Simulation summary

We ran LDA on Mg₄As₂Se (P4/mmm) and found that its lattice parameter along the a axis is 5.380 Å, its unit cell dimension c is 5.292 Å, its density is 3.534 g cm⁻³ and its mean distance to the closest neighbouring atom is 2.652 Å.
We ran PBEsol on ScCu₂ (I4/mmm) and found that its lattice parameter along the a axis is 3.254 Å, its unit cell dimension c is 8.259 Å, its density is 6.534 g cm⁻³ and its mean distance to the closest neighbouring atom is 2.642 Å.
When Sr₂RuSnO₆ (I4/m) is calculated with PBE (remark: not the ground state), the lattice parameter along the a axis is 5.676 Å, the unit cell dimension c is 8.195 Å, the density is 6.177 g cm⁻³, the mean distance to the closest neighbouring atom is 2.132 Å, the shortest O–X distance (X in the first shell) is 1.985 Å and the longest O–X distance (X = first-shell neighbor) is 2.113 Å.
When PbSiCS (R3m) (at 2 GPa) is calculated with r²SCAN, the lattice parameter along the a axis is 3.531 Å, the unit cell dimension c is 23.54 Å, the density is 5.475 g cm⁻³, the mean distance to the closest neighbouring atom is 2.016 Å and the average nearest-neighbor distance at the 3-coordinate S site is 2.328 Å.
We ran PBEsol on CdAs (Pbca) (+1.6% biaxial strain in the (001) plane) and found that its lattice parameter along the a axis is 6.056 Å, its unit cell dimension b is 7.944 Å, its unit cell dimension c is 7.904 Å, its density is 6.544 g cm⁻³, its mean distance to the closest neighbouring atom is 2.556 Å and its shortest Cd–X distance (X in the first shell) is 2.647 Å. In experiments on CdAs (Pbca), a = 5.993, b = 7.819, c = 8.011 Å (powder, X-ray diffraction, on the paper's own axes). In experiments on unstrained CdAs (orthorhombic, Pbca), the density is 6.63 g/cm³.
When Cd2Zn3Se3Te2 (R3m) is calculated with PBEsol, the lattice parameter along the a axis is 4.223 Å, the unit cell dimension c is 52.20 Å, the density is 5.641 g cm⁻³ and the mean distance to the closest neighbouring atom is 2.540 Å.
When ordered Zr₀.₅Ti₀.₅Si (P2₁/m) (ε_biax = -0.8% in the (001) plane) is calculated with PBE, the lattice parameter along the a axis is 5.140 Å, the unit cell dimension b is 3.694 Å, the unit cell dimension c is 6.859 Å, the density is 4.980 g cm⁻³, the mean distance to the closest neighbouring atom is 2.536 Å and the shortest Si–X distance (X in the first shell) is 2.414 Å.
We ran rev-vdW-DF2 on Pt3SSe5 (P3m1) and found that its lattice parameter along the a axis is 3.752 Å, its unit cell dimension c is 14.85 Å, its density is 9.287 g cm⁻³ and its mean distance to the closest neighbouring atom is 2.514 Å.
We ran PBE on Au₃CuSn₄ (C2/m) (ε_biax = -2% in the (001) plane) and found that its lattice parameter along the a axis is 13.04 Å, its unit cell dimension b is 4.298 Å, its unit cell dimension c is 7.648 Å, its density is 10.49 g cm⁻³, its mean distance to the closest neighbouring atom is 2.733 Å and its shortest Cu–X distance (X in the first shell) is 2.619 Å.
We ran PBE on Cu₃AsP₂Cl₂ (Fmm2) (under 1.5 GPa pressure) and found that its lattice parameter along the a axis is 6.554 Å, its unit cell dimension b is 8.019 Å, its unit cell dimension c is 12.27 Å, its density is 4.103 g cm⁻³, its mean distance to the closest neighbouring atom is 2.296 Å and its shortest As–X distance (X in the first shell) is 2.291 Å.
We ran LDA on Cd₂Mn₃O₈ (C2/m) (ε_biax = -3% in the (010) plane) and found that its lattice parameter along the a axis is 10.30 Å, its unit cell dimension b is 5.873 Å, its unit cell dimension c is 4.715 Å, its density is 6.387 g cm⁻³, its mean distance to the closest neighbouring atom is 1.886 Å and its shortest O–X distance (X in the first shell) is 1.832 Å. In the lab, Cd2Mn3O8 (C2/m) shows a = 10.8, b = 5.8, c = 4.93 Å (powder X-ray diffraction, on the paper's own axes).
We ran rev-vdW-DF2 on alpha-GeSe (Pnma) and found that its lattice parameter along the a axis is 11.07 Å, its unit cell dimension b is 3.898 Å, its unit cell dimension c is 4.372 Å, its density is 5.336 g cm⁻³, its mean distance to the closest neighbouring atom is 2.584 Å and its shortest Ge–X distance (X in the first shell) is 2.584 Å. In experiments on GeSe (Pnma), a = 10.842, b = 3.839, c = 4.395 Å (295 K, powder XRD, on the paper's own axes) and the density is 5.52 g/cm³ (orthorhombic).
We ran r²SCAN+D3(BJ) on ordered In₀.₇₅Ga₀.₂₅Se (Pm) and found that its lattice parameter along the a axis is 6.856 Å, its unit cell dimension b is 3.951 Å, its unit cell dimension c is 8.635 Å, its density is 5.376 g cm⁻³, its mean distance to the closest neighbouring atom is 2.570 Å and its β angle of the conventional unit cell is 105.4 degrees.
When Mg₂Zn₂Si₄P₃N₅ (P1) (ε_[100] = -2%, uniaxial) is calculated with PBE, the lattice parameter along the a axis is 5.252 Å, the unit cell dimension b is 6.029 Å, the unit cell dimension c is 6.947 Å, the density is 3.434 g cm⁻³, the mean distance to the closest neighbouring atom is 1.940 Å and the shortest P–X distance (X in the first shell) is 2.218 Å.
When CuGaSSe (I2₁2₁2₁) is calculated with PBE, the lattice parameter along the a axis is 5.515 Å, the unit cell dimension b is 5.552 Å, the unit cell dimension c is 11.01 Å, the density is 4.815 g cm⁻³ and the mean distance to the closest neighbouring atom is 2.359 Å.
We ran PBEsol on ScNiO₃ (P4mm) (under 3 GPa pressure) and found that its lattice parameter along the a axis is 3.559 Å, its unit cell dimension c is 4.020 Å, its density is 4.946 g cm⁻³, its mean distance to the closest neighbouring atom is 1.895 Å, its shortest O–X distance (X in the first shell) is 1.809 Å and its longest O–X distance (X = first-shell neighbor) is 1.903 Å.
We ran rev-vdW-DF2 on VReS4 (P-6m2) (at 2 GPa) and found that its lattice parameter along the a axis is 3.135 Å, its unit cell dimension c is 11.44 Å, its density is 6.230 g cm⁻³, its mean distance to the closest neighbouring atom is 2.367 Å and its average nearest-neighbor distance at the 6-coordinate V site is 2.333 Å.
When NaVS₂ (C2/m) is calculated with PBEsol, the lattice parameter along the a axis is 5.980 Å, the unit cell dimension b is 3.429 Å, the unit cell dimension c is 6.934 Å, the density is 3.366 g cm⁻³, the mean distance to the closest neighbouring atom is 2.501 Å and the β angle of the conventional unit cell is 106.7 degrees.
When ordered Ge₀.₅Si₀.₅O₂ (P321) (ε_[0001] = -1%, uniaxial) is calculated with PBEsol, the lattice parameter along the a axis is 5.124 Å, the unit cell dimension c is 8.887 Å, the density is 2.707 g cm⁻³, the mean distance to the closest neighbouring atom is 1.675 Å, the shortest Si–X distance (X in the first shell) is 1.614 Å and the longest Si–X distance (X = first-shell neighbor) is 1.629 Å.
We ran PBEsol on ordered MgS₀.₈Te₀.₂ (R3̄m) and found that its lattice parameter along the a axis is 3.767 Å, its unit cell dimension c is 46.23 Å, its density is 3.309 g cm⁻³ and its mean distance to the closest neighbouring atom is 2.645 Å.
We ran PBEsol on Cd₄Hg₂SeS₅ (P3m1) and found that its lattice parameter along the a axis is 4.161 Å, its unit cell dimension c is 20.37 Å, its density is 5.925 g cm⁻³, its mean distance to the closest neighbouring atom is 2.537 Å, its shortest Hg–X distance (X in the first shell) is 2.543 Å and its longest Hg–X distance (X = first-shell neighbor) is 2.548 Å.
When AlBNSb (P3m1) (under 5 GPa pressure) is calculated with PBE, the lattice parameter along the a axis is 3.387 Å, the unit cell dimension c is 5.716 Å, the density is 5.074 g cm⁻³, the mean distance to the closest neighbouring atom is 1.844 Å and the average nearest-neighbor distance at the 3-coordinate Sb site is 2.214 Å.
When HfMoN₂ (Imm2) is calculated with PBE, the lattice parameter along the a axis is 2.996 Å, the unit cell dimension b is 11.57 Å, the unit cell dimension c is 5.085 Å, the density is 11.39 g cm⁻³ and the mean distance to the closest neighbouring atom is 2.211 Å.
When TaTi₃Si₃Ge (Pmm2) (ε_biax = -1.2% in the (001) plane) is calculated with PBEsol, the lattice parameter along the a axis is 3.533 Å, the unit cell dimension b is 4.367 Å, the unit cell dimension c is 7.607 Å, the density is 6.811 g cm⁻³, the mean distance to the closest neighbouring atom is 2.578 Å and the shortest Si–X distance (X in the first shell) is 2.552 Å.
When Li₂PbSn (P4/mmm) (ε_[110] = +3%, uniaxial) is calculated with PBE, the lattice parameter along the a axis is 5.029 Å, the unit cell dimension c is 3.472 Å, the density is 6.430 g cm⁻³, the mean distance to the closest neighbouring atom is 3.055 Å, the shortest Pb–X distance (X in the first shell) is 3.055 Å and the longest Pb–X distance (X = first-shell neighbor) is 3.055 Å.
When yttrium hexaboride (Pm3̄m) (ε_biax = +1.5% in the (111) plane) is calculated with r²SCAN, the lattice parameter along the a axis is 4.107 Å, the density is 3.688 g cm⁻³, the mean distance to the closest neighbouring atom is 1.822 Å, the shortest Y–X distance (X in the first shell) is 2.945 Å, the longest Y–X distance (X = first-shell neighbor) is 3.047 Å and the ε_⊥ (normal to the (111) plane) is -1.788 %. In experiments on unstrained YB6 (CaB6 type, Pm-3m), a = 4.08 Å. In experiments on unstrained YB6 (cubic, Pm-3m), the density is 3.72 g/cm³.
We ran r²SCAN+D3(BJ) on ordered Cd₀.₅Zn₀.₅SnO₂ (Imm2) (under 3 GPa pressure) and found that its lattice parameter along the a axis is 5.389 Å, its unit cell dimension b is 5.571 Å, its unit cell dimension c is 8.130 Å, its density is 6.521 g cm⁻³, its mean distance to the closest neighbouring atom is 2.079 Å and its shortest Zn–X distance (X in the first shell) is 2.010 Å.
We ran PBEsol on Al2PAs (R3m) and found that its lattice parameter along the a axis is 3.941 Å, its unit cell dimension c is 19.32 Å, its density is 3.064 g cm⁻³, its mean distance to the closest neighbouring atom is 2.393 Å, its shortest As–X distance (X in the first shell) is 2.433 Å and its longest As–X distance (X = first-shell neighbor) is 2.456 Å.
We ran PBEsol on CaHfAs₂ (R3̄m) (ε_biax = -0.5% in the (0001) plane) and found that its lattice parameter along the a axis is 3.868 Å, its unit cell dimension c is 20.26 Å, its density is 6.992 g cm⁻³, its mean distance to the closest neighbouring atom is 2.753 Å, its shortest Ca–X distance (X in the first shell) is 2.902 Å and its longest Ca–X distance (X = first-shell neighbor) is 2.902 Å.
When ordered Hf₀.₅Ti₀.₅NCl (Pmm2) is calculated with PBE+D3(BJ), the lattice parameter along the a axis is 3.370 Å, the unit cell dimension b is 4.030 Å, the unit cell dimension c is 7.883 Å, the density is 5.046 g cm⁻³ and the mean distance to the closest neighbouring atom is 2.201 Å.
We ran PBE on HfNbTi2O8 (Pmmm) (+1% biaxial strain in the (100) plane) and found that its lattice parameter along the a axis is 3.054 Å, its unit cell dimension b is 6.745 Å, its unit cell dimension c is 6.845 Å, its density is 5.831 g cm⁻³, its mean distance to the closest neighbouring atom is 2.022 Å and its shortest Hf–X distance (X in the first shell) is 2.054 Å.
When HfVO₄ (P4̄2₁m) (ε_biax = +1% in the (001) plane) is calculated with PBEsol, the lattice parameter along the a axis is 4.730 Å, the unit cell dimension c is 6.052 Å, the density is 7.197 g cm⁻³, the mean distance to the closest neighbouring atom is 1.946 Å, the shortest Hf–X distance (X in the first shell) is 2.064 Å and the longest Hf–X distance (X = first-shell neighbor) is 2.111 Å.